Crystal; Space group; System; Functional; Remark; C44 [GPa]; ν_VRH; Polycrystalline longitudinal sound velocity [km s⁻¹]; Transverse acoustic velocity vT in polycrystalline form [km s⁻¹]; Debye temperature (elastic) [K]; measured
tetragonal MgAgP; P4/nmm, #129; -; BEEF-vdW; -; 34.18; 0.309; 4.897; 2.576; 326.2; -
MnAu9Ni2; P4/mmm; -; PET-OMat-S (machine-learned potential); -; 33.46; 0.424; 3.198; 1.163; 154.4; -
tetragonal TiMnIrRu; P4_2/mmc, #131; -; PET-OMat-S (machine-learned potential); -; 126.0; 0.317; 5.341; 2.763; 379.6; -
tetragonal Hf5MoNi4; P4/mmm, #123; on the lattice of Hf5MoRu4; SevenNet-l3i5 (machine-learned potential); -; 24.02; 0.391; 3.815; 1.613; 209.7; -
tetragonal Hf5Bi4; I4/m, #87; -; MACE-MPA-0 (machine-learned potential); -; 38.00; 0.275; 2.677; 1.492; 166.8; -
tetragonal Fe4RhPd3; P4/mmm, #123; -; PET-OMat-S (machine-learned potential); -; 97.87; 0.287; 4.900; 2.679; 372.1; -
Ta2In3; P4/m; -; MACE-MPA-0 (machine-learned potential); -; 55.37; 0.372; 3.833; 1.732; 214.0; -
tetragonal MnPt6In; P4/mmm, #123; -; SevenNet-0 (machine-learned potential); -; 52.73; 0.400; 3.854; 1.572; 210.4; -
tetragonal LaPtAs; I4_1md, #109; -; MACE-MPA-0 (machine-learned potential); -; 18.40; 0.370; 3.696; 1.677; 197.6; -
tetragonal La2TiZnAs2O2; P-4m2, #115; -; SevenNet-l3i5 (machine-learned potential); -; 27.27; 0.304; 4.161; 2.206; 272.9; -
tetragonal Zr4AuIn3; P4/mmm, #123; -; SevenNet-0 (machine-learned potential); -; 37.06; 0.406; 3.910; 1.554; 187.0; -
trigonal Nb3Mn5Co3Ga; P3m1, #156; -; PET-OMat-S (machine-learned potential); -; 65.46; 0.319; 5.801; 2.994; 426.7; -
tetragonal Ti2Si3; P-4c2, #116; -; PET-OMat-S (machine-learned potential); -; 32.26; 0.338; 6.763; 3.343; 436.7; -
B2 NiAl; Pm-3m; -; r²SCAN; -; 135.1; 0.302; 6.988; 3.722; 544.9; C44 112.1 GPa (single crystal), Poisson's ratio 0.31 (single crystal, aggregate average of measured single-crystal constants)
GaAl2Bi3; P3m1; on the lattice of GaAl2Sb3; PET-OMat-S (machine-learned potential); -; 17.46; 0.349; 3.562; 1.713; 184.2; -
tetragonal Cd3LaZr2; P4/mmm, #123; -; SevenNet-l3i5 (machine-learned potential); doubtful: it relaxed to a cell whose proportions differ from the given one's by over 8%; 40.77; 0.349; 3.619; 1.744; 202.4; -
hexagonal SrMg5; P6/mmm, #191; -; SevenNet-l3i5 (machine-learned potential); -; 16.04; 0.299; 4.789; 2.564; 280.9; -
tetragonal ScNbCoZn; P4mm, #99; -; MACE-MPA-0 (machine-learned potential); -; 40.02; 0.378; 4.848; 2.147; 286.7; -
BaAl2HfO6; P4/mmm; -; MACE-MPA-0 (machine-learned potential); -; 94.06; 0.286; 6.481; 3.549; 532.2; -
tetragonal Co3Rh5; P4/mmm, #123; -; PET-OMat-S (machine-learned potential); -; 162.0; 0.128; 5.014; 3.276; 455.8; -
trigonal SnCd2STe2; P-3m1, #164; -; PET-OMat-S (machine-learned potential); -; 21.35; 0.330; 3.401; 1.714; 190.2; -
tetragonal Ca5CrNi2O8; P4/mmm, #123; -; SevenNet-0 (machine-learned potential); -; 55.28; 0.300; 7.114; 3.802; 544.4; -
cubic ScRuCuSn; F-43m, #216; on the lattice of ScCoCuSn; GGA-PBEsol; -; 86.14; 0.386; 5.364; 2.311; 315.2; -
LiFeHfSnO6; R3; -; PET-OMat-S (machine-learned potential); not the ground state; 60.30; 0.286; 5.799; 3.175; 466.1; -